Calculations on RuAl3 (R-3m, #166) with r2SCAN meta-GGA yield a volumetric mass density of 5.026 g/cm^3, a mean nearest-neighbour (NN) spacing of 2.608 Å, an a-axis lattice constant of 2.873 Å, a c-axis lattice parameter of 25.25 Å and an average Ru-site bond length (6 nearest neighbors) of 2.535 Å. In the lab, HgI (tetragonal, I4/mmm) shows a density of 7.7 g/cm³ (X-ray density). With r²SCAN+D3(BJ), we obtain for HgI (Fm-3m) (remark: doubtful) a volumetric mass density of 8.193 g/cm^3. With PBE+D3(BJ), we obtain for ordered Mo0.5W0.5SSe (P-6m2, #187) a volumetric mass density of 7.496 g/cm^3, a mean nearest-neighbour (NN) spacing of 2.468 Å, an a-axis lattice constant of 3.211 Å, a c-axis lattice parameter of 12.45 Å and an average Mo-site bond length (6 nearest neighbors) of 2.515 Å. Calculations on monoclinic GaAlO3 with DFT (PBE) yield a volumetric mass density of 4.710 g/cm^3, a mean nearest-neighbour (NN) spacing of 1.866 Å, an a-axis lattice constant of 12.16 Å, a length of lattice vector b of 2.992 Å, a c-axis lattice parameter of 5.785 Å and an interaxial angle β in the conventional cell of 104.3 °. With r2SCAN meta-GGA, we obtain for ZrTa2W2C5 (Imm2, #44) a volumetric mass density of 13.12 g/cm^3, a mean nearest-neighbour (NN) spacing of 2.209 Å, an a-axis lattice constant of 3.154 Å, a length of lattice vector b of 4.475 Å, a c-axis lattice parameter of 15.79 Å and an average Zr-site bond length (6 nearest neighbors) of 2.277 Å. Calculations on Cs5LiS6 (Amm2) with DFT (PBE) yield a volumetric mass density of 2.925 g/cm^3, a mean nearest-neighbour (NN) spacing of 2.707 Å, an a-axis lattice constant of 6.525 Å, a length of lattice vector b of 16.70 Å, a c-axis lattice parameter of 8.998 Å and an average Cs-site bond length (6 nearest neighbors) of 3.551 Å. With DFT (PBEsol), we obtain for HfZr2VO8 (Amm2, #38) a volumetric mass density of 7.068 g/cm^3, a mean nearest-neighbour (NN) spacing of 2.002 Å, an a-axis lattice constant of 3.501 Å, a length of lattice vector b of 7.057 Å, a c-axis lattice parameter of 10.27 Å and an average V-site bond length (4 nearest neighbors) of 1.946 Å. When BaAgAs (P63/mmc) is measured, a = 4.607, c = 8.915 Å (powder XRD). Calculations on BaAgAs (P6_3/mmc, #194) with r2SCAN meta-GGA yield a volumetric mass density of 6.363 g/cm^3, a mean nearest-neighbour (NN) spacing of 2.946 Å, an a-axis lattice constant of 4.629 Å, a c-axis lattice parameter of 9.005 Å and an average Ba-site bond length (12 nearest neighbors) of 3.494 Å. With DFT (PBEsol), we obtain for CoAuSi2As2 (R3m, #160) a volumetric mass density of 7.732 g/cm^3, a mean nearest-neighbour (NN) spacing of 2.423 Å, an a-axis lattice constant of 3.982 Å and a c-axis lattice parameter of 21.68 Å. With r2SCAN meta-GGA, we obtain for ordered Hg0.5Cd0.5Se0.5Te0.5 (I-4m2, #119) a volumetric mass density of 6.681 g/cm^3, a mean nearest-neighbour (NN) spacing of 2.722 Å, an a-axis lattice constant of 9.018 Å and a c-axis lattice parameter of 12.70 Å. With DFT (PBEsol), we obtain for SiGa (I-4m2, #119) a volumetric mass density of 4.908 g/cm^3, a c-axis lattice parameter of 2.692 Å and an average Ga-site bond length (6 nearest neighbors) of 2.610 Å. Calculations on Hf2Si4C5 (R-3m, #166) with rVV10 yield a volumetric mass density of 6.677 g/cm^3, a mean nearest-neighbour (NN) spacing of 2.002 Å, an a-axis lattice constant of 3.140 Å, a c-axis lattice parameter of 46.26 Å and an average Hf-site bond length (6 nearest neighbors) of 2.375 Å. With DFT (PBEsol), we obtain for CdFeSSe (Cm) a volumetric mass density of 5.103 g/cm^3, a mean nearest-neighbour (NN) spacing of 2.351 Å, an a-axis lattice constant of 6.840 Å, a length of lattice vector b of 3.991 Å, a c-axis lattice parameter of 6.661 Å and an interaxial angle β in the conventional cell of 90.82 °. Experimentally, Nb2O5 (phase not stated) has a density of 4.47 g/cm³. With PBE+D3(BJ), we obtain for Nb2O5 (Pmmn, #59) a volumetric mass density of 4.477 g/cm^3, a mean nearest-neighbour (NN) spacing of 1.862 Å, an a-axis lattice constant of 3.824 Å, a length of lattice vector b of 12.97 Å, a c-axis lattice parameter of 3.976 Å and a minimum distance from Nb to any other atom of 1.787 Å. With DFT (PBEsol), we obtain for CsRbZrBr3I3 (C2, #5) a volumetric mass density of 4.452 g/cm^3, a mean nearest-neighbour (NN) spacing of 2.920 Å, an a-axis lattice constant of 10.71 Å, a length of lattice vector b of 11.48 Å, a c-axis lattice parameter of 7.741 Å and an interaxial angle β in the conventional cell of 133.2 °. With DFT-LDA, we obtain for Fe5Co3Mn2 (P4/mmm, #123) a volumetric mass density of 9.058 g/cm^3, a mean nearest-neighbour (NN) spacing of 2.373 Å, an a-axis lattice constant of 2.722 Å, a c-axis lattice parameter of 14.00 Å and an average Mn-site bond length (14 nearest neighbors) of 2.532 Å. Calculations on WReS2Se2 (P3m1) with PBE+D3(BJ) yield a volumetric mass density of 8.997 g/cm^3, a mean nearest-neighbour (NN) spacing of 2.441 Å, an a-axis lattice constant of 3.185 Å, a c-axis lattice parameter of 12.44 Å and an average W-site bond length (6 nearest neighbors) of 2.468 Å. Calculations on ReFeAs (P-62m, #189) with DFT (PBE) yield a volumetric mass density of 13.30 g/cm^3, a mean nearest-neighbour (NN) spacing of 2.334 Å, an a-axis lattice constant of 5.914 Å, a c-axis lattice parameter of 3.919 Å and an average Re-site bond length (11 nearest neighbors) of 2.745 Å. With DFT (PBE), we obtain for PbCdS2 (I4/mcm, #140) a volumetric mass density of 6.864 g/cm^3, a mean nearest-neighbour (NN) spacing of 2.746 Å, an a-axis lattice constant of 7.329 Å, a c-axis lattice parameter of 6.913 Å and an average Cd-site bond length (4 nearest neighbors) of 2.601 Å. When unstrained CaS (oldhamite, cubic, Fm-3m) is measured, the density is 2.58 g/cm³. With DFT (PBE), we obtain for rock salt CaS (Fm-3m, #225) (-1% axial strain in the [001] direction) a volumetric mass density of 2.582 g/cm^3, a mean nearest-neighbour (NN) spacing of 2.830 Å, a smallest first-neighbour distance of sulfur of 2.830 Å, a maximum first-shell bond length around sulfur of 2.863 Å and an average transverse strain of 0.164 %. Calculations on LaYN2 (P4/mmm, #123) with DFT-LDA yield a volumetric mass density of 6.649 g/cm^3, a mean nearest-neighbour (NN) spacing of 2.517 Å, an a-axis lattice constant of 3.560 Å, a c-axis lattice parameter of 5.041 Å and an average Y-site bond length (6 nearest neighbors) of 2.518 Å. Calculations on CdNi2O4 (Fd-3m, #227) ((110) plane strained biaxially by +1.5%) with DFT (PBEsol) yield a volumetric mass density of 6.403 g/cm^3, a mean nearest-neighbour (NN) spacing of 1.977 Å, a smallest first-neighbour distance of oxygen of 1.942 Å, a maximum first-shell bond length around oxygen of 2.152 Å and a strain perpendicular to the (110) plane of -1.822 %. As measured, Si3N4 (P63/m) has a density of 3.2 g/cm³ (β, whisker) and a = 7.61, c = 2.91 Å (β). Calculations on β-Si3N4 with DFT-LDA yield a volumetric mass density of 3.239 g/cm^3, a mean nearest-neighbour (NN) spacing of 1.725 Å, an a-axis lattice constant of 7.577 Å, a c-axis lattice parameter of 2.893 Å and a minimum distance from Si to any other atom of 1.722 Å. Calculations on B6N5As (P-62m, #189) with rev-vdW-DF2 yield a volumetric mass density of 2.808 g/cm^3, a mean nearest-neighbour (NN) spacing of 1.512 Å, an a-axis lattice constant of 4.619 Å, a c-axis lattice parameter of 6.716 Å and an average As-site bond length (3 nearest neighbors) of 1.813 Å.